Simulation summary

[PET-OMAD-S (machine-learned potential)] rock salt LiCl [Fm-3m]: incompressibility = 34 GPa; vs experiment: bulk modulus = 29.8 GPa
[PET-OMAD-S (machine-learned potential)] SrSi [Cmcm]: incompressibility = 43 GPa
[GGA-PBEsol] zinc blende CdS, external pressure of 8 GPa: incompressibility = 97 GPa; vs experiment: CdS (wurtzite, P63mc) at ambient pressure: bulk modulus = 62.7 GPa
[PET-OMat-S (machine-learned potential)] AgSn3 [P-6m2]: incompressibility = 51 GPa
[PET-OMAD-S (machine-learned potential)] Ta3HfC4 [P4/mmm]: incompressibility = 288 GPa
[PET-OMAD-S (machine-learned potential)] MoSi2-type Hf2Cu [I4/mmm]: incompressibility = 113 GPa
[GGA-PBEsol] In2AlP3 [P3m1]: incompressibility = 72 GPa
[GGA-PBEsol] RuCuTi2 [P4/mmm]: incompressibility = 183 GPa
[GGA-PBEsol] Sc3PbC [Pm-3m]: incompressibility = 105 GPa
[GGA-PBEsol] rock salt NaCl, external pressure of 4 GPa: incompressibility = 44 GPa; vs experiment: NaCl (Fm-3m) at ambient pressure: bulk modulus = 24 GPa (300 K)
[PET-OMAD-S (machine-learned potential)] AlB2-type NbB2, external pressure of 4 GPa: incompressibility = 260 GPa
[GGA-PBEsol] zinc blende GaAs [F-43m], external pressure of 1.5 GPa: incompressibility = 77 GPa; vs experiment: GaAs (zincblende, F-43m) at ambient pressure: bulk modulus = 74.8 GPa
[GGA-PBEsol] CsCl-type LiMg: incompressibility = 27 GPa
[GGA-PBEsol] zinc-blende BP [F-43m], +1.5% biaxial strain in the (001) plane: incompressibility = 155 GPa; vs experiment: unstrained BP (F-43m): bulk modulus = 169 GPa
[GGA-PBEsol] Mg3ZnSe4 [Cm]: incompressibility = 51 GPa
[PET-OMAD-S (machine-learned potential)] BaSrTe2 [P4/mmm]: incompressibility = 32 GPa
[MACE-MPA-0 (machine-learned potential)] TiTaAl2 [P4/mmm]: incompressibility = 152 GPa
[SevenNet-l3i5 (machine-learned potential)] Ti2NbCN2 [I4mm]: incompressibility = 265 GPa
[EAM (force field)] Ta2Ag [P-3m1] (remark: doubtful: it relaxed to a cell whose proportions differ from the given one's by over 8%): incompressibility = 163 GPa
[MACE-MPA-0 (machine-learned potential)] VMoCSi [P3m1]: incompressibility = 176 GPa
[LDA] CsCl-type ScMg: incompressibility = 56 GPa
[r²SCAN] ZrTi2NbN4 [P4mm]: incompressibility = 283 GPa
[GGA-PBEsol] B2 MgTl: incompressibility = 40 GPa
[GGA-PBEsol] CdInAlO4 [R3m]: incompressibility = 162 GPa
[PET-OMAD-S (machine-learned potential)] D022 TaAl3: incompressibility = 123 GPa
[GGA-PBEsol] RhAl3 [P-6m2]: incompressibility = 111 GPa
[PET-OMat-S (machine-learned potential)] TiAgRu2 [I-4m2]: incompressibility = 196 GPa
[GGA-PBEsol] argutite (GeO2), starting from orthorhombic Pnnm: incompressibility = 229 GPa; vs experiment: bulk modulus = 265 GPa (rutile)
[PET-OMat-S (machine-learned potential)] rock-salt ScAs [Fm-3m]: incompressibility = 83 GPa
[PET-OMAD-S (machine-learned potential)] face-centered cubic Re: incompressibility = 368 GPa; vs experiment: Re (phase not stated): bulk modulus = 372 GPa (measurement temperature between 1 and 300 K)
[GGA-PBEsol] RbYS2 [R-3m]: incompressibility = 47 GPa
[GGA-PBEsol] zinc blende InP, external pressure of 4 GPa: incompressibility = 85 GPa; vs experiment: InP (F-43m) at ambient pressure: bulk modulus = 71 GPa (from measured elastic constants)